[DFT-r2SCAN] cotunnite (PbCl2) (space group Pnma): formation energy = -1.39 eV/atom; vs experimental value: formation enthalpy = -359 kJ/mol, or -1.24 eV/atom (orthorhombic)
[r2SCAN-L] zinc blende SiC: TO phonon at Γ = 787 cm⁻¹; vs experimental value: zone-centre TO phonon = 796 cm⁻¹ (cubic)
[B3LYP] CdP4 (space group P21/c): volume = 21.9 Å³/atom; vs experimental value: volume = 20.67 Å³/atom (diffraction)
[DFT-PBEsol] rhombohedral Bi: elastic constant C33 = 43.6 GPa, elastic constant C44 = 16.5 GPa, elastic constant C66 = 27.7 GPa; vs experimental value: C33 = 38.2 GPa (single crystal, 295 K), C44 = 10.8 GPa (trigonal, single crystal, 293 K), C66 = 19.4 GPa (at 290 K, by ultrasonic pulse echo overlap, on a single crystal)
[revPBE] rock salt LiI: formation energy = -1.17 eV/atom; vs experimental value: formation enthalpy = -64.8 kcal/mol (single crystal, 298 K)
[r2SCAN0] alpha-Bi2O3 (space group P21/c): calculated band gap = 4.56 eV; vs experimental value: band gap = 2.85 eV (α, monoclinic)
[B3LYP] Y3Fe5O12 (space group Ia-3d): elastic constant C33 = 256 GPa, elastic constant C44 = 76.8 GPa, elastic constant C66 = 76.8 GPa; vs experimental value: C44 = 76.4 GPa (298 K)
[rVV10] Gd3Ga5O12 (space group Ia-3d): bulk modulus = 154 GPa; vs experimental value: bulk modulus = 173.02 GPa (garnet, single crystal, 293 K, Hill average of single-crystal constants, adiabatic, ultrasonic pulse)
[r2SCAN+D3] PrNi5 (space group P6/mmm) (remark: 4f moments left out): net magnetic moment = 0.30 μB/atom
[QSGW] wulfenite (PbMoO4), at the r2SCAN geometry: calculated band gap = 4.95 eV
[HSE06+D3] zircon-type BiVO4: lattice constant a = 7.240 Å, lattice constant c = 6.387 Å; vs experimental value: a = 7.303 Å (dreyerite, zircon type, single crystal, X-ray diffraction)
[PBE0] distorted inverse spinel LiCuVO4: calculated band gap = 4.26 eV; vs experimental value: optical gap = 2.15 eV (single crystal, along b, ellipsometry on cooling)
[DFT-PBE] hexagonal Laves phase CaMg2: volume = 28.3 Å³/atom; vs experimental value: volume = 28.74 Å³/atom (293 K, diffraction)
[RPBE] O3-LiVO2: longitudinal speed of sound = 7.23 km/s, transverse speed of sound = 4.18 km/s, Debye temperature = 652 K
[HSE06+D3] orthorhombic Ni2Si: formation energy = -0.69 eV/atom; vs experimental value: formation enthalpy = -132 kJ/mol (anti-PbCl2 type, low-temperature form, 298 K)
[r2SCAN, corrected for spin-orbit coupling] NdIr2 (space group Fd-3m): formation energy = -0.80 eV/atom; vs experimental value: formation enthalpy = -203 kJ/mol, or -0.701 eV per atom (give or take 0.016, by direct synthesis calorimetry)